Calculated properties

* orthorhombic Mo1 O6 Sb2 (Fmm2, No. 42): HSE06 computed least direct gap 3.26 eV
* MnI2 (P-3m1): HSE06 computed least direct gap 3.71 eV; vs observed: MnI2 (P-3m1): band gap = 4.4 eV (film, 1 layer, scanning tunnelling microscopy and spectroscopy)